crystal  space group  functional  formation energy from the elements [eV atom⁻¹]  measured
NdZnGa  P63mc  r2SCAN  -0.65  -
Ni2B  I4/mcm  PBE  -0.29  formation enthalpy = -63.8 kJ/mol, or -0.22 eV/atom (tetragonal, 298 K)
BaZnCl4  Pbcn  r2SCAN+rVV10  -2.23  -
PrNiH3  Cmcm  r2SCAN  -0.50  -
Rb2Pd(NO2)2Cl2  Cmce  HSE06  -0.95  -
Cs6BiTe  Amm2  rev-vdW-DF2  -0.53  -
CsAc2Ag5Sn  P-6m2  r2SCAN  -0.31  -
Cs2S3  Cmc21  r2SCAN+rVV10  -1.02  -
AuPb2  P63mc  r2SCAN+rVV10  -0.01  AuPb2 (I4/mcm): formation enthalpy = -1.5 kcal/mol, or -0.0217 eV/atom (298 K)
KAlTe2  I4/mcm  r2SCAN+rVV10  -0.95  -
CaCuAs  P-6m2  r2SCAN  -0.90  -
DyRhSn  P-62m  r2SCAN  -0.97  -
BaCa4Sb3  P-31m  PBE  -1.00  -
FeOCl-type ZrNBr  -  rev-vdW-DF2  -1.73  -
AgBa2O2I  R-3m  r2SCAN+rVV10  -2.06  -
NaInSi2O6  C2/c  r2SCAN  -2.64  -
AgSbP14  Pnma  r2SCAN  -0.04  -
RbSiF5  Pnma  r2SCAN  -3.40  -
CaMgSi2O6  P-1  r2SCAN  -3.17  CaMgSi2O6 (C2/c): formation enthalpy = -3202 kJ/mol, or -3.319 eV/atom (powder, 298.15 K, mean of solution-calorimetry and phase-equilibrium determinations)
ScOF  Fdd2  r2SCAN  -4.06  -
AgZn2AlSe4  I-42m  r2SCAN+rVV10  -0.76  -
ThNiBeC  P4/nmm  r2SCAN  -0.38  -
YIr2Si2  P4/nmm  r2SCAN  -1.15  -
Ni2ZrSn  Fm-3m  PBE  -0.50  -